DFT results

Formula	Space group	Case	Functional	Remark	Result	experiment
tetragonal BiOCl	P4/nmm	based on the r²SCAN-rVV10 crystal structure	HISS	-	computed bandgap 4.09 eV	band gap 3.23 eV (powder, diffuse reflectance)
tetragonal GeO2	-	-	PBE0	-	computed bandgap 4.55 eV	band gap 4.68 eV (rutile)
NaYTe4O10	P42/nbc	on the r2SCAN structure	r²SCANh	-	computed bandgap 4.45 eV	-
LiMnPO4	Pnma	-	PBE+U	-	a 10.609 Å; b lattice parameter 6.182 Å; c-axis length 4.797 Å	a = 10.419, b = 6.088, c = 4.73 Å (150 K, four-circle X-ray diffraction, on the paper's own axes)
NbFeSb	F-43m	-	r²SCAN+D3	-	longitudinal sound velocity 5.94 km s⁻¹; transverse sound velocity 3.25 km s⁻¹; Debye temperature T_D 417 K	Debye temperature 375 K (polycrystal, calorimetric, C/T vs T² fit below 11 K)
3C-SiC	F-43m	-	r2SCAN	-	cohesive energy per atom 6.44 eV per atom	cohesive energy 6.34 eV per atom (β (cubic))
rock-salt YS	Fm-3m	-	revPBE	-	longitudinal sound velocity 5.56 km s⁻¹; transverse sound velocity 2.97 km s⁻¹; Debye temperature T_D 336 K	longitudinal speed of sound 5.79 km/s (from the elastic constants, on a single crystal), transverse speed of sound 3.181 km/s (single crystal, isotropic average of ultrasonic single-crystal elastic constants), Debye temperature 387 K (NaCl structure, from elastic constants)
green phase BaSm2CuO5	-	-	r²SCAN+rVV10	-	a 12.325 Å; b lattice parameter 5.739 Å; c-axis length 7.252 Å	a = 12.405, b = 5.744, c = 7.283 Å (diffraction, on the paper's own axes)
olivine Tm2ZnS4	-	single point on the r2SCAN geometry	HSE06	4f levels left out	computed direct band gap 3.37 eV	band gap 3.6 eV (olivine type)
OsO2	P42/mnm	-	rev-vdW-DF2	-	mean atomic volume 10.7 A^3/atom	volume 10.75 Å³/atom (diffraction)
inverse spinel NiFe2O4	Imma	-	r²SCAN0	-	bulk modulus B_0 214 GPa	NiFe2O4 (Fd-3m): bulk modulus 198.2 GPa
TlBiTe2	R-3m	-	r²SCAN+rVV10	-	computed bandgap 0.55 eV	-
CdCl2-type FeCl2	-	-	revPBE+D3	D3 may have made this false; in its own antiferromagnetic order	magnetic moment per atom 0.00 μB/atom	saturation moment per atom 1.467 μB (single crystal, in a saturating field, 4.2 K, saturation magnetisation above the metamagnetic transition)
hcp Cd	-	-	HSE06+D3	-	G_iso 35.6 GPa; polycrystalline elastic modulus E 90.0 GPa; isotropic Poisson's ratio 0.266; elastic modulus C11 145 GPa; elastic modulus C12 42.7 GPa; elastic modulus C13 43.4 GPa	shear modulus 23 GPa (static), Young's modulus 55 GPa (close-packed hexagonal), Poisson's ratio 0.3 (polycrystal, 295 K), C11 115.8 GPa (hcp, single crystal), C12 39.5 GPa (hexagonal, single crystal, 300 K), C13 40.5 GPa (single crystal, 298 K, adiabatic)
LaTi2Al20	Fd-3m	-	B3LYP	-	a 14.846 Å	a = 14.771 Å (298 K, diffraction)
SiP2O7	Pa-3	-	HSEsol	-	a 7.636 Å	a = 7.475 Å (cubic)
kyawthuite (BiSbO4)	-	-	vdW-DF2	-	a 12.362 Å; b lattice parameter 5.079 Å; c-axis length 5.739 Å; angle between the a and c axes 104.41 °	b = 4.878 Å (single crystal, single-crystal XRD, on the paper's own axes)
double perovskite Cs2NaFeCl6	Fm-3m	-	r²SCAN+U+rVV10	without LO-TO splitting	highest Γ-point phonon frequency 297 1/cm	highest zone-centre phonon 299.7 cm⁻¹ (single crystal, 110 K, polarised Raman scattering)
NaBrO3	P213	-	r²SCAN0	-	E_form -0.54 eV per atom	formation enthalpy -334.1 kJ/mol (298.15 K, National Bureau of Standards evaluation of thermochemical measurements)
rock-salt NaI	-	-	r²SCAN0	-	elastic modulus C33 35.0 GPa; elastic modulus C44 8.2 GPa; elastic modulus C66 8.2 GPa	C44 7.4 GPa (NaCl structure, single crystal, 298 K, adiabatic, ultrasonic)
Cs4Ge(P2Se6)2	Pca2_1	-	B3LYP	it relaxed far from the starting structure	computed bandgap 2.74 eV	Cs4Ge(P2Se6)2 (orthorhombic): band gap 2.0 eV
CdCl2-type NiCl2	R-3m	-	RPBE	it relaxed far from the starting structure	E_form -0.62 eV per atom	formation enthalpy -305.6 kJ/mol (298 K)
Gd4GaSbS9	Aea2	-	r2SCAN	-	a 13.603 Å; b lattice parameter 13.979 Å; c-axis length 14.227 Å	a = 13.573, b = 13.896, c = 14.098 Å (293 K, diffraction, on the paper's own axes)
hexagonal MnPtGa	-	-	MS2	-	a 4.306 Å; c-axis length 5.479 Å	a = 4.328, c = 5.576 Å (diffraction)